Computed values

crystal; space group; case; experimental value; functional; remark; result
Rb2Ag2HfO4; C222; -; -; MACE-MPA-0 (machine-learned potential); without LO-TO splitting; top zone-centre optical mode 640 cm-1
ZnAt2; I-42d, No. 122; -; -; r2SCAN; -; θD from the mean sound velocity 92.65 K
Ag4SeF2; I4/mmm, No. 139; -; -; HSE06; -; computed minimum vertical band gap 3.165 eV
AgIn2H7; R-3m, No. 166; -; -; r2SCAN; -; density of states within about 0.2 eV of the Fermi energy 0.208 states/eV per atom
C10H10F6IN2P; C2/m, No. 12; -0.5% equibiaxial strain in (100); C10H10F6IN2P (C2/m): a = 13.683, b = 6.749, c = 8.405 Å (single crystal, 170 K, single-crystal X-ray diffraction, on the paper's own axes); r²SCAN+D3(BJ); -; "cell length a 13.68 Å; b 6.546 Å; c lattice constant 8.119 Å; mass density 2.039 g/cc; mean nearest-neighbour distance 1.263 Å; d_min(P–first shell) 1.617 Å"
MnCo2Zn; R-3m, No. 166; -; -; MACE-MPA-0 (machine-learned potential); not the ground state; formation enthalpy -0.02 eV/atom
Ti2Hf2O7; C2/m, No. 12; -; -; MACE-MPA-0 (machine-learned potential); -; wavenumber of the lowest-lying optical phonon at the Brillouin zone centre (negative if imaginary) -44.72 cm-1
Nd2AlNO3; I4mm; -; -; HSE06; -; magnetic moment per atom 0.86 μB/atom
Cd5BeSe4Te2; P3m1; -; -; PBEsol; without LO-TO splitting; top zone-centre optical mode 511 cm-1
CsNaLiNiO2; I-4m2, No. 119; -; -; HSE06; doubtful: the run may have ended in a false, metastable or unconverged electronic or spin state; computed VBM–CBM gap 0.00 eV
Sr3Al; P4/mmm; -; -; HSE06; -; incompressibility 17 GPa
Cd3Hg3Se5Te; C2/m, No. 12; -; -; MACE-MPA-0 (machine-learned potential); -; "Voigt–Reuss–Hill shear modulus 18.91 GPa; VRH Young's modulus 49.11 GPa; polycrystalline Poisson's ratio ν (Hill average) 0.299; longitudinal wave velocity of the polycrystalline aggregate 2.867 km s⁻¹; transverse wave speed cT in a polycrystalline solid 1.536 km s⁻¹; θD from the mean sound velocity 174.1 K"
Kr; Im-3m; -; Kr (solid): band gap 11.6 eV (between occupied and unoccupied single-particle bands); evGW@r²SCAN; -; computed VBM–CBM gap 12.61 eV
SrMoTeO6; P312, No. 149; -; -; r2SCAN; -; formation enthalpy -2.01 eV/atom
C30H10F6N2O4S2; P2_1/c, No. 14; at p = 4 GPa; -; MACE-MPA-0+D3(BJ) (machine-learned potential); without LO-TO splitting; top zone-centre optical mode 3218 cm-1
HgSbP; R3m, No. 160; -; -; LDA; doubtful: it includes the strain energy of another functional's geometry; formation enthalpy 0.15 eV/atom